DFT results

We ran PBE on zinc-blende cadmium telluride (space group F$\bar{4}$3m, no. 216) (uniaxially strained by -2.4% along [110]) and found that its directionally averaged hole effective mass (harmonic mean) is 0.143 m_e, its ΔE vs. the undeformed cell is 2.675 meV atom⁻¹ and its longitudinal stress in uniaxial tension (+) or compression (−) is -0.955 GPa. Measurements on unstrained CdTe (F-43m) find a hole mass of 0.63 m_e.
When an ultrathin sheet of ScSbTe$_2$Se is calculated with PBEsol (remark: doubtful), the EA is 4.57 eV.
When ordered In$_{0.75}$Ga$_{0.25}$As (space group P$\bar{4}$3m, no. 215) is calculated with PBE, the incompressibility is 51 GPa.
We ran PBEsol on MgCd2ZnS4 (space group P3m1) (+1.5% biaxial strain in the (0001) plane, other dimensions held) and found that its mean nearest-neighbour distance is 2.441 Å, its shortest S nearest-neighbour distance is 2.335 Å and its longest S bond length in the first coordination shell is 2.541 Å.
We ran HSEsol on strontium zirconate (space group Pm$\bar{3}$m, no. 221) (at the lattice parameters of SrRuO$_3$) and found that its computed band gap is 5.17 eV.
We ran r²SCAN+rVV10 on Cr$_2$FeRuN (space group P4/mmm, no. 123) (-1% equibiaxial strain in (110)) and found that its DOS near E$_F$ (about ±0.2 eV) is 1.087 states/eV per atom.
We ran LAK on mercury telluride (space group F$\bar{4}$3m, no. 216) and found that its computed band gap is 0.00 eV. Measurements on HgTe (F-43m) find a band gap of 0 eV (a semimetal, at an unstated temperature).
When ordered BeI$_{1.25}$Br$_{0.75}$ (space group P1, no. 1) (-1% equibiaxial strain in (001)) is calculated with LDA, the directionally averaged hole effective mass (harmonic mean) is 2.925 m_e.
We ran HSE06@PBE on InGa7Se7S (space group P3m1) (+1.5% shear strain between [1-100] and [0001]) and found that its computed E$_g$ (direct) is 1.609 eV.
When InBSb2 (space group R3m) (at 1.5 GPa) is calculated with PBEsol, the volume is 24.6 Å³/atom.
We ran LDA on ordered In$_{0.8}$Ga$_{0.2}$P (space group Cm, no. 8) (-1.5% equibiaxial strain in (010)) and found that its volume is 23.2 Å³/atom.
We ran PBE on MnFe (space group P4/mmm, no. 123) (remark: doubtful) and found that its DOS near E$_F$ (about ±0.2 eV) is 1.553 states/eV per atom and its average Fermi velocity is 3.142 10⁵ m/s.
When hcp Sc (space group P63/mmc) is calculated with PBE, the unscreened plasma energy averaged over polarisation directions is 3.764 eV, the Drude ħω_p (ab-plane component) is 3.077 eV, the Drude plasma energy ħω_p along the c axis is 4.854 eV, the directionally averaged resistivity–mean free path product is 9.026 10⁻¹⁶ Ω m², the resistivity–mean free path product in the basal plane is 14.19 10⁻¹⁶ Ω m² and the c-axis resistivity–mean free path product is 5.226 10⁻¹⁶ Ω m².
When BaSnO$_2$ (space group P4mm, no. 99) is calculated with rev-vdW-DF2, the modulus of rigidity (Hill average) is 25.74 GPa, the Young's modulus (Voigt–Reuss–Hill average) is 67.00 GPa, the C11 is 98.36 GPa, the C12 is 83.24 GPa and the C13 is 46.23 GPa.
We ran PET-OMat-S (machine-learned potential) on Co$_6$PtNi (space group P$\bar{6}$m2, no. 187) and found that its ΔH$_f$ is -0.04 eV per atom.
We ran PET-OMat-S (machine-learned potential) on WNiP$_2$ (space group P$\bar{3}$m1, no. 164) and found that its modulus of rigidity (Hill average) is 96.30 GPa, its Young's modulus (Voigt–Reuss–Hill average) is 246.2 GPa, its C11 is 280.3 GPa, its C12 is 129.8 GPa, its C13 is 135.3 GPa and its C33 is 308.0 GPa.
We ran Stillinger-Weber (force field) on HgS (space group P63mc) (+2.25% shear strain between [11-20] and [1-100]) and found that its ΔE vs. the undeformed cell is 0.966 meV atom⁻¹ and its shear stress τ is 0.545 GPa.
We ran GW (G₀W₀@PBEsol) on WMoSe4 (space group P-6m2) and found that its computed E$_g$ (direct) is 1.763 eV. When WMoSe4 (alloy, P63/mmc) is measured, the smallest direct gap is 1.56 eV (optical absorption at room temperature).
We ran PBEsol on Al2Ga2P3As (space group Pm) and found that its ⟨d$_{NN}$⟩ (Al site, 4-fold coordination) is 2.387 Å.
We ran PBEsol on indium arsenide (space group Cmcm, no. 63) and found that its DOS near E$_F$ (about ±0.4 eV) is 0.387 states/eV per atom and its relative energy E$_{rel}$ (reference: P4/mmm structure) is -207.5 meV atom⁻¹.
When Ba$_2$CoTl$_2$O$_6$ (space group Cm, no. 8) is calculated with PBE+U, the net magnetization is 0.25 μB/atom.
When ScNiO$_3$ (space group P4mm, no. 99) (at 4.5 GPa) is calculated with PBEsol, the volume is 10.1 Å³/atom.
We ran r2SCAN on HfSiC2 (space group R3m) and found that its lowest zone-center optical phonon frequency (negative if imaginary) is 140.8 cm⁻¹, its average high-frequency dielectric constant is 10.53 and its n$_{avg}$ (long-wavelength limit, mean over directions) is 3.245.
We ran LDA on an ultrathin sheet of ordered WS$_{1.5}$Se$_{0.5}$ (remark: doubtful) and found that its ionization potential (IP) is 5.58 eV.
We ran PET-OMAD-S (machine-learned potential) on AgLiSe (space group P4/mmm, no. 123) and found that its volume is 23.0 Å³/atom.
We ran PBE on W4Hf3Si5 (space group Cm) (-1.5% biaxial strain in the (001) plane) and found that its volume is 16.5 Å³/atom.
When Ta$_3$NbWMo$_3$ (space group Cmm2, no. 35) (+0.5% equibiaxial strain in (001)) is calculated with AM05, the volume is 16.4 Å³/atom.
When Mg$_2$Cd$_2$Te$_3$Se (space group C2, no. 5) (-1.5% equibiaxial strain in (001)) is calculated with HSE06@PBE, the computed E$_g$ (direct) is 2.194 eV.
We ran PET-OMat-S+D3(BJ) (machine-learned potential) on ordered Sc$_{0.5}$Ga$_{0.5}$N (space group R3m, no. 160) and found that its volume is 13.0 Å³/atom.
We ran PBEsol on BST50 (space group Fm$\bar{3}$m, no. 225) (uniaxially strained by -4.5% along [111]) and found that its directionally averaged hole effective mass (harmonic mean) is 1.137 m_e, its ΔE vs. the undeformed cell is 24.98 meV atom⁻¹ and its longitudinal stress in uniaxial tension (+) or compression (−) is -14.42 GPa.
We ran PBE on AgIn (space group C2/m, no. 12) and found that its volume is 21.4 Å³/atom.
We ran PET-OMat-S (machine-learned potential) on ilmenite (TiFeO$_3$) (applied [1$\bar{1}$00]–[0001] shear of +4.5%) and found that its ΔE vs. the undeformed cell is 2.252 meV atom⁻¹ and its shear stress τ is 1.641 GPa.